First-principles data

| formula | space group | system | method | remark | E_vac − E_CBM [eV] | experimental value |
|---|---|---|---|---|---|---|
| AlIn5N6 | P31m | (10-10) surface, 5.3 Å film | HSE06@PBE | - | 4.65 | - |
| FeNiSi₂ | P2₁, No. 4 | (100) face, 4.5-Å-thick slab | DFT (PBE) | doubtful | 4.82 | - |
| CdSnI₃Br | Cm, No. 8 | nanosheet, 1-layer slab | DFT (LDA) | doubtful | 4.35 | - |
| rh-In₂O₃ | - | (0001) face, 9.7-Å-thick slab | DFT (PBEsol) | - | 5.17 | In2O3 (Ia-3): electron affinity 4.3 eV |
| SnGe₂Si₃P₆ | - | nanosheet | PBE+D3(BJ) | - | 4.08 | - |
| ZnTe | - | (110) face, 13.1-Å-thick slab | DFT (PBEsol) | - | 3.75 | ZnTe (F-43m): electron affinity 3.53 eV |
| Rb5H4Cl | I4/mmm | (001) surface, 12.4 Å film | DFT (r2SCAN) | - | 0.55 | - |
| zinc-blende SiGe | F-43m | (110) surface, 17.6 Å film, hydrogen-capped | rSCAN | - | 3.56 | - |
| MgTiO₃ | - | (0001)-oriented film, thickness ~9 Å, Sn replacing the outermost Mg atoms | DFT (PBE) | - | 2.77 | - |
| AgCuGeSe₃ | Cm, No. 8 | (010) face, 6.2-Å-thick slab | DFT (PBE) | - | 4.47 | - |
| BaNa₂S₂ | P-3m1, No. 164 | (11-20) face, 6.8-Å-thick slab | DFT (r2SCAN) | - | 1.84 | - |
| BeCdSn₂P₄ | I-4, No. 82 | (100) face, 11.3-Å-thick slab | HSE06@PBE | - | 3.72 | - |
| BiSbSeTe₂ | R3m, No. 160 | nanosheet, 1-layer slab | r²SCAN+D4 | doubtful | 4.07 | - |
| Si | Ia-3, No. 206 | (110) face, 7.0 Å film with H-terminated surfaces | DFT (PBEsol) | - | 3.66 | - |
| ordered InP₀.₅Sb₀.₅ | R3m, No. 160 | (11-20) face, 4.4-Å-thick slab | DFT (PBEsol) | - | 3.64 | - |
| CuPt-ordered GaP₀.₅As₀.₅ | - | (11-20) face, 8.0-Å-thick slab | DFT (LDA) | - | 4.14 | - |
| AlB₃N₂P₂ | Cm, No. 8 | nanosheet, 2L | PBEsol+D3 | doubtful | 3.87 | - |
| Bi2SSeTe | R3m | sheet, 2 layers | PBE+D3(BJ) | doubtful | 5.27 | - |
| K₄ZnP₂ | R-3m, No. 166 | (11-20) face, 14.1-Å-thick slab | DFT (PBE) | - | 2.31 | - |
| WSeTe | P-3m1, No. 164 | nanosheet, 3L | DFT (LDA) | doubtful | 4.42 | - |
| hexagonal MoTe₂ | - | nanosheet, 1-layer slab | DFT (r2SCAN) | - | 3.88 | MoTe2 (P63/mmc): electron affinity 4.14 eV (film, 5.6 nm, UPS valence edge combined with the Tauc gap) |
| InAs | - | (110)-oriented film, thickness ~13 Å, P replacing the outermost As atoms | DFT (PBEsol) | - | 4.43 | - |
| Al₂Ga₄Se₃S₃ | - | nanosheet | RPBE | doubtful | 3.58 | - |
| GaAlO₃ | R3m, No. 160 | nanosheet, 1-layer slab | r²SCAN+D3(BJ) | doubtful | 6.92 | - |